According to LDA, the point defect Zn_In (site 3 of 3) in In3Ga2As5 in No. 8 (1/9 substitution) (remark: doubtful: it includes the strain energy of another functional's geometry) has a substitution energy E_sub of 0.36 eV.
At the GGA-PBEsol level, the (110) surface of In in Im-3m (7.9 Å film) (remark: doubtful) shows a density of states within about 0.2 eV of the Fermi energy of 0.451 states/eV per atom.
According to GGA-PBEsol, the point defect Mn_Ni in nickel monoaluminide in No. 65 (6.25% Mn-doped, under +1.6% (110) epitaxial strain) has a lattice parameter a of 4.010 Å, a lattice parameter b of 4.113 Å, a unit-cell parameter c of 2.909 Å, an average distance from the dopant site to its 8 nearest neighbors of 2.492 Å and a volume change per atom of 0.107 %.
According to GGA-PBE, TiHfGe2O8 in No. 71 has an average volume per atom of 10.8 Å³ per atom.
At the GGA-PBE level, a neutral N interstitial in δ-MoN in P63mc (32-atom cell, Mo-rich) (remark: doubtful: it includes the strain energy of another functional's geometry) shows a formation energy E_f of 8.58 eV.
At the GGA-PBE level, Pb2SSe(110) in No. 123 (9.2 Å slab) shows an avg. NN distance rNN of 2.948 Å, a distance between the top and bottom atomic planes of the slab of 6.080 Å and a smallest interatomic separation of 2.858 Å.
According to GGA-PBEsol, PtNiPd6Ge4Si4 in No. 8 has a ΔEf of -0.54 eV atom⁻¹.
According to r²SCAN, a neutral Ga vacancy in alpha-Ga2O3 in R-3c (40-atom cell) has a net spin magnetization integrated over the cell of 3 Bohr magnetons and a maximum site-projected spin moment of 0.574 Bohr magnetons.
At the PET-OMat-S (machine-learned potential) level, MnCoAlIn in Imma shows a transverse elastic wave velocity in the polycrystal of 2.521 km s⁻¹ and a Debye characteristic temperature from elastic data of 345.0 K.
At the GGA-PBEsol level, the point defect V_O^{0} (next to 2 Si and 1 Ti) in TiGeSi2O8 in No. 71 (36-atom simulation cell, with respect to the elemental phases) shows a formation energy E_f of 5.90 eV.
According to GGA-PBEsol, a film with its surfaces parallel to the (001) planes of muriate of potash (~12 Å thick, outermost K replaced by Tl) has an E_vac − E_CBM of 2.32 eV.
According to rVV10, SiGe(010) in No. 25 (5.9 Å layer with hydrogen surface passivation) has an ionisation energy of 4.87 eV.
At the GGA-PBEsol level, the point defect V_O^{0} (site 1 of 4) in Ti2PbSrO6 in No. 25 (40-atom supercell) shows a calculated largest spacing between adjacent energy levels near the Fermi level of 2.312 eV and a calculated energy of the lowest unoccupied state relative to the highest occupied state of 0.000 eV. In experiments on Pb0.5Sr0.5TiO3 (alloy), the optical gap is 3.55 eV (film).
According to MACE-MPA-0 (machine-learned potential), magnesium metasilicate in No. 12 has a bulk modulus of 170 GPa. When MgSiO3 (perovskite type, Pnma) is measured, the bulk modulus is 260 GPa.
At the r²SCAN level, the point defect Sb_Si (site 2 of 5) in carborundum in No. 156 (1/20 substitution) shows a calculated largest spacing between adjacent energy levels near the Fermi level of 2.093 eV and a calculated energy of the lowest unoccupied state relative to the highest occupied state of 0.000 eV. Experimentally, undoped SiC (6H, P63mc) has a band gap of 3.03 eV (0 K, indirect).
According to MACE-MPA-0 (machine-learned potential), Ca15SrBa2 in No. 12 has a ΔEf of 0.02 eV atom⁻¹.
According to PET-OMat-S (machine-learned potential), the point defect In_Zr in hafnium zirconate in No. 65 (1/4 substitution) has a substitution energy E_sub of 7.52 eV.
According to GGA-PBEsol, a neutral Si vacancy in Ge3Si3N8 in R3 (28-atom cell) has a net spin magnetization integrated over the cell of 4 Bohr magnetons and a maximum site-projected spin moment of 0.485 Bohr magnetons.
According to PET-OMat-S (machine-learned potential), zinc-blende boron monophosphide in No. 216 has an average volume per atom of 11.7 Å³ per atom. When it is measured, the volume is 11.77 Å³/atom (diffraction).
According to GGA-PBEsol, the point defect In_Ga (site 1 of 4) in Ga6AsSb5 in No. 25 (1/12 substitution) has a calculated energy of the lowest unoccupied state relative to the highest occupied state of 0.000 eV.
According to HSE06@PBE, Ga3LiNa2S3Se3(10-10) in No. 157 (11.1 Å slab) (remark: doubtful: the cells may differ in a second way, such as a distortion that only some of them made, so their differences needn't come from the stated change) has a calculated min. direct gap of 3.103 eV.
At the r²SCAN level, the point defect Ta_Mo (next to 2 S, 1 Se and 3 Te) in a sheet of Mo4SeS3Te4 (1/16 substitution) shows a net spin magnetization integrated over the cell of 1 Bohr magnetons and a maximum site-projected spin moment of 0.137 Bohr magnetons.
At the PBE+rVV10L level, the (010) surface of AuCuSn8 in C222 (5.9 Å film) (remark: doubtful: it includes the strain energy of another functional's geometry) shows a specific surface energy of 0.45 J/m².
According to MACE-MPA-0 (machine-learned potential), the point defect P_S in Mo2SSeTe2 in No. 156 (1/4 substitution) (remark: doubtful: it includes the strain energy of another functional's geometry) has a substitution energy E_sub of 1.46 eV.